* Cl5LaSr in C2/c, #15: r2SCAN V/N 26.4 Å3/atom
* B2Fe2Ta in I4/mmm, #139: r2SCAN V/N 10.0 Å3/atom
* BiO4Te in Cc, #9: HSE06+D3 V/N 13.5 Å3/atom
* AgHgSe3Tl in Cm, #8: r2SCAN+rVV10 V/N 28.8 Å3/atom
* GeU3 in Pm-3m, #221: r2SCAN V/N 19.7 Å3/atom
* Ge2Pt7Sc in I4/mmm, #139: r2SCAN V/N 16.3 Å3/atom
* β-As2Te3 in R-3m: r2SCAN+rVV10 V/N 28.3 Å3/atom; vs experiment: As2Te3 (C2/m): volume = 28.35 Å³/atom (300 K, diffraction)
* HfO3Sr in Pnma, #62, non-spin-polarized: r2SCAN V/N 13.7 Å3/atom
* Y5Ga2Sb2 in Cmce: r2SCAN V/N 26.8 Å3/atom
* K4O12Si3Sn2 in R-3c, #167: r2SCAN V/N 13.4 Å3/atom
* CdDy3Hg4 in P4/mmm, #123: r2SCAN+rVV10 V/N 23.7 Å3/atom
* BHf36 in P-3m1, #164, non-spin-polarized: r2SCAN V/N 21.9 Å3/atom
* BaO3Sc in Pm-3m, #221: r2SCAN+rVV10 V/N 14.4 Å3/atom
* Y2Au3Cd3 in R3m: r2SCAN V/N 21.2 Å3/atom
* MoNb5 in P4/mmm, #123: r2SCAN+rVV10 V/N 17.4 Å3/atom
* HfCrB4 in Cmmm: r2SCAN V/N 8.9 Å3/atom
* Zr2As3Se in P4mm: r2SCAN V/N 19.5 Å3/atom
* TbPdTl in P-62m: r2SCAN V/N 22.2 Å3/atom; vs experiment: volume = 21.80 Å³/atom (diffraction)
* MgSn2O3 in Pnma: HSE06 V/N 15.8 Å3/atom
* Er5NiPb3 in P63/mcm: r2SCAN V/N 25.9 Å3/atom
* half-Heusler LiPZn: r2SCANh V/N 15.5 Å3/atom; vs experiment: volume = 16.08 Å³/atom (diffraction)
* Bi2CaZn in P4/nmm, #129: r2SCAN+rVV10 V/N 27.1 Å3/atom
* B2CS in R3m, #160: r2SCAN+rVV10 V/N 11.0 Å3/atom
* SbSiZr in P4/nmm, #129: r2SCAN V/N 20.4 Å3/atom
* HoCd in Pm-3m: r2SCAN V/N 25.4 Å3/atom
* S4SrTm2 in Pnma, #62: r2SCAN V/N 23.8 Å3/atom
* Fe6Ge5 in C2/m, #12: r2SCAN V/N 13.2 Å3/atom
* OsTa8 in R-3, #148: r2SCAN V/N 17.5 Å3/atom
* Cu4Ge6Zr3 in I4/mmm, #139: r2SCAN+rVV10 V/N 15.9 Å3/atom
* Ge4Ir4Na3 in I-43m, #217: PBEsol V/N 19.3 Å3/atom
* ScV3O9 in C2/c: r2SCAN V/N 16.4 Å3/atom
* zinc-blende CdTe in F-43m, #216: r2SCAN+rVV10 V/N 34.6 Å3/atom; vs experiment: volume = 34.01 Å³/atom (diffraction)